Computed values

Calculations on 3R-silver cobalt oxide with GGA-PBE yield a cell length a of 2.848 Å, a c-axis lattice parameter of 18.73 Å, a D_calc of 7.527 g/cm³, an average nearest-neighbor distance of 2.111 Å and a closest interatomic contact involving silver of 2.700 Å. In the lab, AgCoO2 (R-3m) shows a = 2.873, c = 18.336 Å (3-layer polytype, powder).

Calculations on Bi6Se2Te7 (space group C2/m) with r²SCAN+rVV10 (remark: doubtful: it includes the strain energy of another functional's geometry) yield a formation enthalpy of -0.30 eV atom⁻¹.

With r²SCAN, we obtain for orthorhombic VTi2WSi4 (space group #25) (remark: doubtful: it includes the strain energy of another functional's geometry) a formation enthalpy of -0.33 eV atom⁻¹.

Calculations on GeSi2O6 (space group C2) (-2.4% uniaxial strain along [100]) with rigid-ion Morse (force field) yield a ΔE vs. the undeformed cell of 1.406 meV/atom and a uniaxial stress (tension positive) of -1.352 GPa.

Calculations on AgTaO3 (space group Pm-3m) with GW (G₀W₀@PBE) yield a computed bandgap energy of 2.67 eV.

With HSE06@PBE, we obtain for orthorhombic tantalum pentoxide (space group #65) a computed smallest valence-to-conduction band gap at the same k-point of 4.557 eV. Experiment gives Ta2O5 (Amm2) a band gap of 4.0 eV (powder, diffuse reflectance).

Calculations on trigonal GaInP2 (space group #156) (+4.5% biaxial strain in the (0001) plane, other dimensions held) with GFN1-xTB (tight binding) yield a lowest zone-center optical phonon frequency (negative if imaginary) of 45.60 cm-1.

Calculations on hexagonal ReTiSe4 (space group #187) with PBE+D3(BJ) yield a formation enthalpy of -0.57 eV atom⁻¹.

With GGA-PBE, we obtain for tetragonal Pd2MnSm2Sb4 (space group #139) a cell length a of 4.412 Å and a c-axis lattice parameter of 43.06 Å.

Calculations on HfZrTi2Si8 (space group Amm2) (+2% biaxial strain in the (001) plane) with GGA-PBEsol yield a D(E) averaged from about 0.4 eV below to about 0.4 eV above E_F of 0.294 states/eV per atom, a ΔE vs. the undeformed cell of 11.83 meV/atom and a mean in-plane stress (negative in compression) of 6.052 GPa.

Calculations on Zn2SeS (space group P-4m2) (+2% biaxial strain in the (001) plane) with PBE+D3(BJ) yield a ΔE vs. the undeformed cell of 3.672 meV/atom and a mean in-plane stress (negative in compression) of 1.521 GPa.

With SevenNet-0 (machine-learned potential), we obtain for hexagonal AlI3O9 (space group #173) a mean atomic volume of 14.8 Å³/atom.